Computed values

trigonal Hf2Sn3S4Se6 [P3m1, No. 156] / PET-OMat-S+D3(BJ) (machine-learned potential) / B_0: 36 GPa
trigonal Bi2S3 [P31c, No. 159], (0001) in-plane biaxial strain of +0.8% / HSE06 / theoretical E_g: 1.79 eV [measured: unstrained Bi2S3 (phase not stated): band gap 1.3 eV (direct, approximate)]
monoclinic RhCu5 [P2/m, No. 10] / optB86b-vdW / net magnetic moment μ: 0.01 μ_B/atom
monoclinic Pd5S [C2/m, No. 12] / PBEsol / softest optical mode frequency at q = 0 (negative if unstable): -118.1 cm⁻¹
trigonal RbCrTe2O8 [P-3, No. 147] / PBEsol (remark: doubtful: the gap is so narrow that the bands may be inverted) / electron effective mass: 0.57 m0
monoclinic ordered Cd2Ge0.5Si0.5O4 [P2/m, No. 10] / mBJ (remark: doubtful) / hole effective mass (harmonic mean over directions): 3.085 m0
monoclinic Be2Sn2P3Bi [C2, No. 5] / PET-OMAD-S (machine-learned potential) / V/N: 21.7 A^3/atom
orthorhombic ordered Hg0.5Mg0.25Zn0.25Se [Aem2, No. 39] / PBEsol / V/N: 26.4 A^3/atom
tetragonal BaYPdNiO5 [P4mm, No. 99], under an applied pressure of 2.5 GPa / PBEsol / electronic DOS in a window of about ±0.2 eV centered on the Fermi energy: 0.281 states/eV per atom
ZrMn6GaPb5 [P-6m2] / HSE06 (remark: not the ground state) / V/N: 21.4 A^3/atom
hexagonal YCu3B2 [P6/mmm, No. 191] / vdW-DF2 / V/N: 13.0 A^3/atom
monoclinic MgBeZn4S6 [Cm, No. 8], ε_[100] = -1%, uniaxial / HSE06 / theoretical E_g (direct): 3.841 eV / hole effective mass (harmonic mean over directions): 0.622 m0 / strain energy: 0.609 meV atom⁻¹ / σ_uniaxial (tensile > 0): -0.919 GPa
monoclinic ordered Y3Sc0.5Al0.5N4 [P2/m, No. 10] / HSE06 / theoretical E_g: 1.16 eV
tetragonal Zr2HgAl [P4/mmm, No. 123] / SOGGA / softest optical mode frequency at q = 0 (negative if unstable): 89.21 cm⁻¹
monoclinic C6N4 [P21/c, No. 14], +1.6% biaxial strain parallel to (010), zero out-of-plane strain / HSE06+D3(BJ) / theoretical E_g: 3.05 eV
Hf2ZrSiO8 [P-42m] / HSE06+BSE / exciton binding energy (lowest direct state): 0.867 eV / optical reflectance for 589 nm light: 12.75 % / optical constant n at 589 nm: 2.111
tetragonal Hf4WMn5 [P4/mmm, No. 123] / PBEsol / formation energy: -0.13 eV atom⁻¹
tetragonal Tl2NbO3F [I4mm, No. 107], -1.5% axial strain along [100] at fixed cross-section / HSE06 / theoretical E_g: 2.90 eV
tetragonal CsNa2PSe4 [I-42m, No. 121] / LDA / theoretical E_g: 1.55 eV
Fe2Co [P-3m1], +1.2% biaxial strain in the (0001) plane / HSE06 / net magnetic moment μ: 2.54 μ_B/atom
cubic perovskite SrFeO3 [Pm-3m] / BEEF-vdW / V/N: 11.6 A^3/atom
CaMg3La2Ni4 [C222], on the lattice of CaMg3La2Pt4 / PBEsol / electronic DOS in a window of about ±0.2 eV centered on the Fermi energy: 0.670 states/eV per atom
rhombohedral Mg3VCo4 [R-3m, No. 166] / r2SCAN / electronic DOS in a window of about ±0.2 eV centered on the Fermi energy: 0.565 states/eV per atom
monoclinic TiW2NiSi4 [Pm, No. 6], ε_[010] = +2.4%, uniaxial / r2SCAN / lattice parameter along the a axis: 4.773 Å / lattice parameter b: 4.111 Å / c-axis lattice parameter: 5.687 Å / density ρ: 8.885 g cm⁻³ / mean nearest-neighbour distance: 2.400 Å / shortest Ti nearest-neighbour distance: 2.533 Å
orthorhombic BaTiBi2 [Cmcm, No. 63] / HSE06 (remark: doubtful: it includes the strain energy of another functional's geometry) / formation energy: -0.53 eV atom⁻¹
cubic Cr3In [Pm-3n, No. 223] / PBEsol (remark: without LO-TO splitting) / highest-frequency Γ mode without LO–TO splitting: 292 cm⁻¹
PbSn2Se3 [Immm], +0.75% biaxial strain in the (001) plane / HSE06 / strain energy: 0.199 meV atom⁻¹ / mean in-plane stress σ_∥ (positive = tensile): 0.424 GPa
KHf2Cl6 [P-31m] / PET-OMat-S (machine-learned potential) / softest optical mode frequency at q = 0 (negative if unstable): -72.58 cm⁻¹
Ti5W3C2N2 [C2] / PET-OMat-S (machine-learned potential) / B_0: 197 GPa
trigonal Ga5BP4Sb2 [P3m1, No. 156] / MS1 / formation energy: -0.05 eV atom⁻¹
monoclinic C6H4N2O4 [P21/c, No. 14] / rVV10 / V/N: 10.0 A^3/atom [measured: volume 10.42 Å³/atom (diffraction)]
trigonal NdAlSi2 [P-3m1, No. 164] / r2SCAN / net magnetic moment μ: 0.83 μ_B/atom